Computed values

Calculations on Cu9Mn3Sm2P7 in P-6 with r²SCAN yield an unscreened plasma frequency of 1.11 eV, a Fermi velocity vF (rms) of 2.81 ×10⁵ m/s, a product of electrical resistivity ρ and carrier mean free path λ of 118 ×10⁻¹⁶ Ω m², a lowest Drude plasma frequency of 0.87 eV, a max. plasma freq. of 1.47 eV and a ρλ along the most favorable axis of 68.7 ×10⁻¹⁶ Ω m².
With r²SCAN, we obtain for ZrMnFe in Pm an unscreened plasma frequency of 1.71 eV, a Fermi velocity vF (rms) of 1.70 ×10⁵ m/s, a product of electrical resistivity ρ and carrier mean free path λ of 31.0 ×10⁻¹⁶ Ω m², a lowest Drude plasma frequency of 1.59 eV, a max. plasma freq. of 1.85 eV and a ρλ along the most favorable axis of 27.2 ×10⁻¹⁶ Ω m².
Calculations on IrFeTi4 in P4/mmm with r²SCAN yield an unscreened plasma frequency of 3.70 eV, a Fermi velocity vF (rms) of 3.34 ×10⁵ m/s, a product of electrical resistivity ρ and carrier mean free path λ of 12.4 ×10⁻¹⁶ Ω m², a lowest Drude plasma frequency of 2.75 eV, a max. plasma freq. of 4.09 eV and a ρλ along the most favorable axis of 10.1 ×10⁻¹⁶ Ω m².
Calculations on FeMo3B3 in Cmcm with r²SCAN yield an unscreened plasma frequency of 3.86 eV, a Fermi velocity vF (rms) of 3.80 ×10⁵ m/s, a product of electrical resistivity ρ and carrier mean free path λ of 13.6 ×10⁻¹⁶ Ω m², a lowest Drude plasma frequency of 3.61 eV, a max. plasma freq. of 4.12 eV and a ρλ along the most favorable axis of 12.2 ×10⁻¹⁶ Ω m².
With r²SCAN, we obtain for RhSr2Si3 in Fmmm an unscreened plasma frequency of 3.49 eV, a Fermi velocity vF (rms) of 4.82 ×10⁵ m/s, a product of electrical resistivity ρ and carrier mean free path λ of 22.1 ×10⁻¹⁶ Ω m², a lowest Drude plasma frequency of 0.94 eV, a max. plasma freq. of 4.24 eV and a ρλ along the most favorable axis of 15.3 ×10⁻¹⁶ Ω m².
Calculations on PdRh3Fe4 in P4/mmm with r²SCAN yield an unscreened plasma frequency of 5.10 eV, a Fermi velocity vF (rms) of 4.45 ×10⁵ m/s, a product of electrical resistivity ρ and carrier mean free path λ of 12.6 ×10⁻¹⁶ Ω m², a lowest Drude plasma frequency of 5.00 eV, a max. plasma freq. of 5.28 eV and a ρλ along the most favorable axis of 10.7 ×10⁻¹⁶ Ω m².
With r²SCAN, we obtain for Ti8Cu3S16 in C2/m an unscreened plasma frequency of 2.24 eV, a Fermi velocity vF (rms) of 2.83 ×10⁵ m/s, a product of electrical resistivity ρ and carrier mean free path λ of 30.0 ×10⁻¹⁶ Ω m², a lowest Drude plasma frequency of 1.42 eV, a max. plasma freq. of 2.66 eV and a ρλ along the most favorable axis of 21.2 ×10⁻¹⁶ Ω m².
Calculations on ZnZrSc2N in P4/mmm with r²SCAN yield an unscreened plasma frequency of 3.18 eV, a Fermi velocity vF (rms) of 4.16 ×10⁵ m/s, a product of electrical resistivity ρ and carrier mean free path λ of 20.7 ×10⁻¹⁶ Ω m², a lowest Drude plasma frequency of 2.73 eV, a max. plasma freq. of 3.92 eV and a ρλ along the most favorable axis of 14.6 ×10⁻¹⁶ Ω m².
Calculations on NiSrBN in P4/nmm with r²SCAN yield an unscreened plasma frequency of 0.98 eV, a Fermi velocity vF (rms) of 2.55 ×10⁵ m/s, a product of electrical resistivity ρ and carrier mean free path λ of 143 ×10⁻¹⁶ Ω m², a lowest Drude plasma frequency of 0.64 eV, a max. plasma freq. of 1.11 eV and a ρλ along the most favorable axis of 117 ×10⁻¹⁶ Ω m².
Calculations on V3Al2C in P4132 with r²SCAN yield an unscreened plasma frequency of 2.05 eV, a Fermi velocity vF (rms) of 1.95 ×10⁵ m/s and a product of electrical resistivity ρ and carrier mean free path λ of 24.4 ×10⁻¹⁶ Ω m².
Experiment gives VN (Fm-3m) a plasma energy of 8.04 eV (film, 295 K, Drude-Lorentz fit to published optical spectra). Calculations on cubic vanadium nitride with r²SCAN yield an unscreened plasma frequency of 5.29 eV, a Fermi velocity vF (rms) of 3.40 ×10⁵ m/s and a product of electrical resistivity ρ and carrier mean free path λ of 6.46 ×10⁻¹⁶ Ω m².
With r²SCAN, we obtain for NiCu2Se4 in P-1 an unscreened plasma frequency of 3.88 eV, a Fermi velocity vF (rms) of 4.58 ×10⁵ m/s, a product of electrical resistivity ρ and carrier mean free path λ of 16.2 ×10⁻¹⁶ Ω m², a lowest Drude plasma frequency of 2.51 eV, a max. plasma freq. of 5.03 eV and a ρλ along the most favorable axis of 10.3 ×10⁻¹⁶ Ω m².